Calculated properties

Task: estimate the DFT-PBEsol result for FePtPdNi in Pmmm (-4.5% (010) biaxial strain).
Answer: distance from Pt to its farthest first-shell neighbor 2.696 Å and strain along the (010) plane normal 5.177 %

Q: What does DFT-PBEsol give for BiIn3O6 in R3 (+1% (0001) biaxial strain)?
A: The a-axis length is 5.700 Å, the unit-cell parameter c is 14.53 Å, the ρ is 7.913 g/cc, the ⟨dNN⟩ is 2.167 Å, the shortest center-to-vertex distance in the In coordination polyhedron is 2.126 Å and the distance from In to its farthest first-shell neighbor is 2.276 Å.

Q: What does PBE+rVV10L give for ZrPtS2Se2 in C2/m (-1% (100) biaxial strain)?
A: The computed energy band gap is 0.00 eV.

Task: estimate the DFT (LDA) result for VPtSi in F-43m.
Answer: E_form -0.43 eV/atom

Q: What does DFT (LDA) give for KLaTi2O6 in Fm-3m?
A: The atomic volume is 11.4 Å^3/atom.

Task: estimate the DFT-PBE result for InGaPAs in P3m1.
Answer: computed lowest direct band-gap energy E_dir 0.381 eV

Q: What does vdW-DF-C09 give for TaMnB2 in Amm2 (+0.75% (010) biaxial strain)?
A: The computed energy band gap is 0.00 eV.

Q: What does DFT-PBE give for LaPd2 in P6/mmm (+2% (0001) biaxial strain)?
A: The atomic volume is 23.2 Å^3/atom.

Task: estimate the HSE06@PBE result for BaSrZr2O6 in P4/mmm (-1.5% (001) biaxial strain).
Answer: computed energy band gap 5.12 eV

Task: estimate the DFT-PBEsol result for CsCaH3 in Pm-3m.
Answer: computed lowest direct band-gap energy E_dir 2.878 eV

Task: estimate the DFT-PBE result for B2 NiAl (remark: without LO-TO splitting).
Answer: highest Γ-point phonon frequency 291 cm-1

Task: estimate the PBE0@PBE result for cubic SrZrO3.
Answer: computed lowest direct band-gap energy E_dir 6.254 eV

Q: What does MACE-MPA-0 (machine-learned potential) give for MgZnO2 in R-3m (-1.5% (0001) biaxial strain)?
A: The total energy per atom referenced to zero strain is 4.772 meV/atom and the mean in-plane stress σ∥ (positive = tensile) is -5.272 GPa.

Task: estimate the TPSS result for Sr2TiRuO6 in I4/m.
Answer: magnetization M 0.20 Bohr magnetons per atom

Q: What does RPBE give for In2O3 in Pnma (remark: doubtful: it includes the strain energy of another functional's geometry)?
A: The E_form is -1.14 eV/atom.
Experiment gives In2O3 (Ia-3) a formation enthalpy of -930.9 kJ/mol (298 K).

Q: What does DFT-PBEsol give for GeSi5C5Sn in R3 ((0001)-plane biaxial strain: +2%, cell clamped out of plane)?
A: The electron effective mass m* is 0.34 mₑ.

Task: estimate the DFT-r2SCAN result for TiSiO4 in I-4 (remark: doubtful).
Answer: hole conductivity effective mass (directional harmonic mean) 1.664 mₑ

Q: What does PET-OMAD-S+D3(BJ) (machine-learned potential) give for MgHg3Ti2Se8 in C2?
A: The atomic volume is 24.9 Å^3/atom.

Q: What does DFT (LDA) give for L11 PtCu in R-3m?
A: The N(E) within ~0.2 eV of EF is 0.389 states/eV per atom and the avg. Fermi velocity vF is 7.866 10⁵ m/s.

Q: What does SevenNet-0 (machine-learned potential) give for WPtNi in Imm2 ([001]–[100] shear strain: +3.6%)?
A: The total energy per atom referenced to zero strain is 1.285 meV/atom and the shear component of the stress tensor is 0.850 GPa.

Q: What does r2SCAN+D3(BJ) give for a sheet of SnCdSe2 (+0.75% uniaxial strain along a shortest lattice vector)?
A: The electron effective mass m* is 0.32 mₑ.

Q: What does DFT-PBE give for phenacite-type Ge3N4 (+0.8% [0001] uniaxial strain)?
A: The a-axis length is 8.109 Å, the unit-cell parameter c is 3.136 Å, the ρ is 5.094 g/cc, the ⟨dNN⟩ is 1.855 Å, the shortest center-to-vertex distance in the Ge coordination polyhedron is 1.850 Å and the distance from Ge to its farthest first-shell neighbor is 1.863 Å.
As measured, unstrained Ge3N4 (P63/m) has a = 8.032 Å (powder diffraction). As measured, unstrained Ge3N4 (phase not stated) has a density of 5.24 g/cm³ (298 K).

Task: estimate the DFT-PBEsol result for HfSn3O8 in P-42m (at 2 GPa).
Answer: electron effective mass m* 0.23 mₑ

Q: What does DFT-PBEsol give for ZrSn3O6 in P4/mmm (lattice fixed to that of TiSn3O6)?
A: The computed energy band gap is 1.67 eV.

Task: estimate the DFT-HSE06 result for La2YLuO6 in Pm (-1.6% (100) biaxial strain).
Answer: computed lowest direct band-gap energy E_dir 5.650 eV

Q: What does PET-OMAD-S (machine-learned potential) give for SnCdTeSe in C2?
A: The arithmetic mean of the Voigt and Reuss shear moduli is 15.87 GPa and the aggregate Young's modulus Y (VRH) is 42.48 GPa.

Task: estimate the DFT-HSE06 result for HfSSe in P3m1 (-1% [11-20] uniaxial strain).
Answer: computed lowest direct band-gap energy E_dir 2.275 eV

Task: estimate the PBEsol+D3(BJ) result for GaAlTe3 in C2/m.
Answer: computed energy band gap 0.00 eV

Q: What does DFT-PBE give for MgZrOs2C4 in P4mm ((110)-plane biaxial strain: +2%, cell clamped out of plane)?
A: The ⟨dNN⟩ is 1.796 Å, the shortest center-to-vertex distance in the Mg coordination polyhedron is 2.172 Å and the distance from Mg to its farthest first-shell neighbor is 2.172 Å.

Q: What does DFT-PBEsol give for K2AgAlCl6 in Fm-3m (+0.8% (001) biaxial strain) (remark: doubtful)?
A: The hole conductivity effective mass (directional harmonic mean) is 0.976 mₑ.

Q: What does DFT-PBEsol give for a 2D slab of MoTiSe3Te?
A: The N(E) within ~0.2 eV of EF is 0.540 states/eV per atom.

Q: What does DFT (LDA) give for AlB4P5 in Fmm2 (remark: doubtful: the gap is so narrow that the bands may be inverted)?
A: The hole conductivity effective mass (directional harmonic mean) is 0.544 mₑ.